First-principles data

hybrid DFT (HSE06) run on Y2ZrRh3 (P-3m1) finished: cell volume per atom = 19.0 A^3/atom
DFT (PBEsol) run on A15 PdV₃ finished: cell volume per atom = 13.4 A^3/atom [experiment: volume = 13.96 Å³/atom (diffraction)]
BLYP run on AlBN₂ (P4̄m2), +0.75% biaxial strain in the (110) plane finished: cell volume per atom = 8.5 A^3/atom
DFT (r2SCAN) run on stannite copper cadmium germanium selenide finished: cell volume per atom = 23.1 A^3/atom
DFT (PBEsol) run on TiCr2 (Fd-3m), -1.5% biaxial strain in the (001) plane finished: cell volume per atom = 12.8 A^3/atom [experiment: unstrained TiCr2 (P63/mmc): volume = 14.05 Å³/atom (diffraction)]
PET-MAD-S 1.6 (machine-learned potential) run on Zr2CN4 (P-3m1) finished: cell volume per atom = 12.6 A^3/atom
hybrid DFT (HSE06) run on ordered In₀.₂₅Ga₀.₇₅P₀.₇₅As₀.₂₅ (R3m) finished: cell volume per atom = 22.3 A^3/atom
DFT (PBEsol) run on CoIr₃ (Pm3̄m) finished: cell volume per atom = 13.1 A^3/atom
DFT (PBEsol) run on Zr₂HfC₃ (P3m1), +0.8% biaxial strain in the (0001) plane finished: cell volume per atom = 16.0 A^3/atom
hybrid DFT (HSE06) run on KIF₂ (P6₃/mmc) finished: cell volume per atom = 26.7 A^3/atom
hybrid DFT (HSE06) run on HfBaAs₂ (P6₃/mmc) finished: cell volume per atom = 26.3 A^3/atom
PET-OMat-S (machine-learned potential) run on Y2Se3 (C2/m), -3% biaxial strain in the (001) plane finished: cell volume per atom = 28.0 A^3/atom
rVV10 run on disilicon hexabromide (SiBr₃) (R3̄) finished: cell volume per atom = 32.6 A^3/atom [experiment: SiBr3 (C2/m): volume = 33.76 Å³/atom (173 K, diffraction)]
MS2 run on MoRuAl (I4mm) finished: cell volume per atom = 14.1 A^3/atom
PET-OMAD-S (machine-learned potential) run on W₃Ta (Immm), +1% biaxial strain in the (001) plane finished: cell volume per atom = 16.3 A^3/atom
PET-OMat-S (machine-learned potential) run on ordered In₀.₇₅Ga₀.₂₅N (P3m1) finished: cell volume per atom = 15.0 A^3/atom